MACE-MPA-0 (machine-learned potential) predicts that the (100) surface of MnFeGaBi [Pmn21] (6.2 Å film) has a surface energy of 0.95 J/m2. r2SCAN+D3(BJ) gives MoAlB MAB phase [Cmcm, #63] a density of states within about 0.4 eV of the Fermi level of 0.205 states/eV per atom. rVV10 gives a sheet of tetragonal BiOBr [P4/nmm] (2 layers) an electron affinity of 5.19 eV. r2SCAN+rVV10 predicts that a (11-20) film of ZrB2 (about 9 Å thick, with Hf for the outermost Zr) has a density of states within about 0.2 eV of the Fermi level of 0.431 states/eV per atom. PET-OMat-S (machine-learned potential) predicts that sodium-site potassium in rock salt NaF (1-in-16 replacement) has a substitution energy of 0.45 eV. r2SCAN+rVV10 gives a two-dimensional crystal of BN [Fmm2, #42] (number of layers: 2) an electron affinity of 1.32 eV. In the lab, BN (cubic, F-43m) shows an electron affinity of -0.3 eV. DFT-LDA gives a sheet of TlI [Cmcm] (1 layer) a cleavage energy of 0.38 J/m2. r2SCAN+D4 gives a (001) film of MgCuAl2 (about 11 Å thick) a work function of 4.29 eV. SevenNet-0 (machine-learned potential) predicts that InSb [Imm2, #44] has a formation energy of 0.01 eV/atom. When InSb (F-43m) is measured, the formation enthalpy is -30.5 kJ/mol, or -0.158 eV/atom. LAK predicts that neutral antisite arsenic on the indium sublattice (site 1 of 3) in ordered In0.75Ga0.25P0.25As0.75 [Pmm2, #25] (32 atoms per supercell, pure elements as reference) (remark: doubtful: it includes the strain energy of another functional's geometry) has a formation energy of 2.39 eV. PET-OMAD-S (machine-learned potential) predicts that CsInI2 [P-3m1] has an elastic constant C44 of 9.69 GPa, a Poisson's ratio (Hill average) of 0.345, a longitudinal speed of sound in a polycrystal of 2.037 km/s, a transverse speed of sound in a polycrystal of 0.992 km/s and an elastic Debye temperature of 92.11 K. DFT (PBE) gives a (11-20) slab of K4BePAs [R3m, #160] (14.2 Å slab) a mean distance to the nearest neighbour of 2.720 Å, a distance between the film's outermost nuclei of 11.57 Å and a shortest distance between two atoms of 1.992 Å. DFT-LDA gives ordered In0.125Ga0.875Sb [P-4m2, #115] (long dopant–dopant distance) a calculated gap between filled and empty levels of 0.000 eV. DFT (PBE) predicts that a (001) slab of MgC2 [I4/mmm, #139] (14.1 Å slab) has an ionization energy of 6.76 eV. DFT (r2SCAN) predicts that HfZr3Si4Se2S2 [I4mm] has a volume of 18.0 Å³/atom. PBE0 gives ordered NaAl0.5In0.5Si2O6 [C2, #5] a calculated band gap of 6.80 eV. DFT-LDA predicts that RhCu3 [Cmmm, #65] (remark: doubtful: it includes the strain energy of another functional's geometry) has a formation energy of 0.05 eV/atom. PBE+D3(BJ) predicts that a neutral vacancy on the oxygen sublattice (site 3 of 3) in Mg4H2O5 [P-3m1, #164] (supercell size: 44 atoms) has a calculated widest gap near the Fermi level of 1.881 eV and a calculated gap between filled and empty levels of 1.806 eV. DFT (PBEsol) predicts that Cr3Fe4 [C2/m, #12] has a density of states within about 0.2 eV of the Fermi level of 0.900 states/eV per atom, a spin polarisation near the Fermi level of 23.07 % and a largest spin moment on one atom of 2.094 μB. HSE06@PBE gives a (11-20) slab of 2H delafossite AuAlO2 (7.3 Å slab) a calculated band gap of 1.62 eV. HSE06+D3(BJ) gives a two-dimensional crystal of ordered In0.5Ga0.5Se [P3m1, #156] (number of layers: 3) a calculated band gap of 1.55 eV. DFT (r2SCAN) gives a (111) slab of L12 Ni3Al (8.1 Å slab) a density of states within about 0.2 eV of the Fermi level of 0.625 states/eV per atom, a spin polarisation near the Fermi level of -46.01 % and a largest spin moment on one atom of 0.426 μB. r2SCAN+D3(BJ) gives a two-dimensional crystal of Hf2TiS6 [C2/m, #12] (number of layers: 2) a mean distance to the nearest neighbour of 2.475 Å, a height between the outermost atoms of 8.764 Å and a mean spacing of the layers of 5.842 Å. DFT-LDA gives a (11-20) slab of Ag2F [P-3m1, #164] (5.8 Å slab) a surface energy of 1.02 J/m2. PET-OMat-S (machine-learned potential) predicts that a (100) slab of HfNiGeSi [Pmn21, #31] (7.8 Å slab) has a surface energy of 1.29 J/m2. DFT (PBEsol) predicts that a (110) slab of carobbiite (KF) (20.6 Å slab) has a calculated smallest direct gap of 4.828 eV. When bulk KF (rock salt, Fm-3m) is measured, the band gap is 10.8 eV (mostly low-temperature values). EAM (force field) predicts that the (311) surface of Cu [Fm-3m] (4.3 Å film) has a surface energy of 1.47 J/m2. Experiment gives Cu (Fm-3m) a mean surface energy of 1.65 J/m². DFT (r2SCAN) predicts that titanium-site hafnium in a sheet of TiSe2 (25% Hf substitution) (remark: doubtful) has a density of states within about 0.4 eV of the Fermi level of 0.148 states/eV per atom. DFT (PBE) predicts that a (11-20) slab of Mg2Sn2As3 [R3m, #160] (8.1 Å slab) has a mean distance to the nearest neighbour of 2.654 Å, a distance between the film's outermost nuclei of 7.553 Å and a shortest distance between two atoms of 2.542 Å. DFT (PBE) gives Ti4CrFe2Ni [R3m, #160] a volume of 13.3 Å³/atom. AM05 predicts that the neutral lithium interstitial in Bi2RuFeO6 [R3, #146] (supercell size: 30 atoms) (remark: not the ground state) has a density of states within about 0.4 eV of the Fermi level of 0.556 states/eV per atom, a spin polarisation near the Fermi level of -22.51 %, a net spin moment of the cell of 14.14 μB and a largest spin moment on one atom of 3.656 μB. DFT (PBEsol) gives Y substituting for Sc in LiSc2Pt [Fm-3m] (1 in 16) a substitution energy of 0.29 eV.